PBEsol predicts that TiNi4P2 [P4_2/mnm] (remark: without LO-TO splitting) has an ω_max(Γ) of 435 1/cm.
PBEsol gives La3CSb [P6_3/mmc] a formation energy from the elements of -0.6 eV per atom.
mBEEF predicts that a neutral missing scandium atom in AlB2-type ScZn2 (simulation box of 36 atoms) has an electronic DOS in a window of about ±0.4 eV centered on the Fermi energy of 0.619 states/eV per atom.
N12 gives the (0 1 0) surface plane of SrZn2F6 [C2/m] (6.0 Å thick) an E_vac − E_CBM of 2.4 eV.
PET-OMAD-S+D3(BJ) (machine-learned potential) gives ordered AlP0.25As0.25Sb0.5 [P3m1] a formation energy from the elements of -0.2 eV per atom.
PBEsol+D3(BJ) predicts that a neutral native gallium interstitial in In6GaN7 [Imm2] (28-atom cell, μi = μi(pure element)) (remark: doubtful: it includes the strain energy of another functional's geometry) has a formation enthalpy of 3.8 eV.
LDA predicts that the (1 0 1) surface plane of TiRu5Si4 [P4/mmm] (11.5 Å thick) has a calculated electronic band gap of 0.0 eV.
r2SCAN predicts that Hf3Ni2Ge3 [Cmcm] has a formation energy from the elements of -0.7 eV per atom.
HSE06 predicts that barium nickel fluoride (BaNiF4) [Cmc2_1] has a calculated electronic band gap of 5.5 eV.
HLE17 gives the (0 1 0) surface plane of MnPdTe4 [C2/m] (6.0 Å thick) an electronic DOS in a window of about ±0.2 eV centered on the Fermi energy of 0.454 states/eV per atom, a degree of spin polarisation around EF of 19.84 % and a largest local spin magnetic moment μ_spin of 4.243 μB.
PBEsol predicts that a neutral Ti vacancy in Ti3Co2Al3 [P-62m] (24-atom cell, from the pure elements) has a formation enthalpy of 3.4 eV.
HSE03 gives the (0 0 1) surface plane of YNiGe2 [Cmcm] (6.2 Å thick) an electronic DOS in a window of about ±0.2 eV centered on the Fermi energy of 0.666 states/eV per atom.
r2SCAN predicts that the (0 0 1) surface plane of AgBS2 [C2/c] (6.9 Å thick) has an avg. NN distance rNN of 1.964 Å, a slab thickness between the outermost nuclei of 6.094 Å and a separation of the closest pair of atoms of 1.735 Å.
WC predicts that a neutral Mg-on-Sr antisite in SrCaMgPSb [Cc] (30-atom cell) has a calculated widest DOS gap near the Fermi level EF of 0.881 eV and a calculated highest occupied to lowest unoccupied eigenvalue gap of 0.881 eV.
rMS-RPBEl gives the (11-20) surface of Ni2CuAl4 [R-3m] (6.1 Å film) an electronic DOS in a window of about ±0.2 eV centered on the Fermi energy of 0.426 states/eV per atom.
HSE12s gives the (11-20) surface plane of TaCrAlC [P-6m2] (7.4 Å thick) a net magnetic moment μ of 0.7 μB per atom.
PBEsol gives a substitutional lead impurity at the indium site (6-fold site) in Pd2In3 [P-3m1] (dopant: Pb, 11.1%) an electronic DOS in a window of about ±0.4 eV centered on the Fermi energy of 0.294 states/eV per atom.
PBEsol predicts that the (1 1 0) surface plane of Mn2Fe3Pd3Ni2 [P4mm] (5.7 Å thick) (remark: not the ground state) has a net magnetic moment μ of 2.0 μB per atom.
HSE06 predicts that a substitutional chlorine impurity at the oxygen site (6-fold site) in KNaGdTaO5 [P4/nmm] (on 1 of 20 sublattice sites) has a calculated widest DOS gap near the Fermi level EF of 2.475 eV, a calculated highest occupied to lowest unoccupied eigenvalue gap of 1.760 eV, a net magnetic moment of the simulation cell (spin only) of 27 μB and a largest local spin magnetic moment μ_spin of 6.953 μB.
DD-RSH-CAM predicts that a substitutional lead impurity at the aluminum site in orthorhombic yttrium orthoaluminate (on 1 of 8 sublattice sites) has a calculated widest DOS gap near the Fermi level EF of 3.070 eV, a calculated highest occupied to lowest unoccupied eigenvalue gap of 2.526 eV, a net magnetic moment of the simulation cell (spin only) of 1 μB and a largest local spin magnetic moment μ_spin of 0.356 μB.
MACE-MPA-0 (machine-learned potential) predicts that a neutral missing rhodium atom (next to 2 Mo and 10 Rh) in MoRh7 [Fm-3m] (Mo-rich limit, 32-atom supercell) has a formation enthalpy of 2.0 eV.
HSE06 predicts that the (0 1 0) surface plane of monoclinic Cu2SiS3 (16.6 Å thick) has an IP of 6.1 eV.
HSE06 predicts that TiV3 [Cmcm] (remark: doubtful: it includes the strain energy of another functional's geometry) has a formation energy from the elements of 0.1 eV per atom.
r2SCAN gives RuZn4 [I4/m] an electronic DOS in a window of about ±0.4 eV centered on the Fermi energy of 0.331 states/eV per atom.
r2SCAN predicts that a substitutional zinc impurity at the germanium site in L12 Ni3Ge [Pm-3m] (on 1 of 8 sublattice sites) has an electronic DOS in a window of about ±0.4 eV centered on the Fermi energy of 0.771 states/eV per atom.
mBEEF predicts that the (010) surface of Sr2Ag2In [C2/c] (12.2 Å film) (remark: doubtful: it includes the strain energy of another functional's geometry) has a surface energy per unit area of 0.7 J m-2.
LDA gives a substitutional germanium impurity at the gallium site in Ga2AlAs3 [I-4m2] (-1.2% biaxial strain in the (001) plane, 1/10 doping) (remark: doubtful: it includes the strain energy of another functional's geometry) an energy of substitution of 1.4 eV.
HSE06 predicts that the (1 0 0) surface plane of CsNaPtAs2 [Cmcm] (6.8 Å thick) has a calculated smallest direct gap of 1.196 eV.
PBEsol predicts that the (0 0 1) surface plane of Cr2Rh5 [C2/c] (13.5 Å thick) has a net magnetic moment μ of 0.1 μB per atom.
optB88-vdW predicts that the (0 0 1) surface plane of Ca2BN2Cl [Pnma] (9.0 Å thick) has a calculated electronic band gap of 0.3 eV. In experiments on bulk Ca2BN2Cl (Pnma), the band gap is 3.99 eV (powder, diffuse reflectance).
r2SCAN gives SrNiCuSi [R3m] an electronic DOS in a window of about ±0.2 eV centered on the Fermi energy of 0.420 states/eV per atom and a mean Fermi speed of 5.918 10⁵ m/s.
HISS gives the (101) surface of Sc3Ru2Au [P4/mmm] (12.3 Å film) (remark: doubtful: it includes the strain energy of another functional's geometry) a surface energy per unit area of 2.2 J m-2.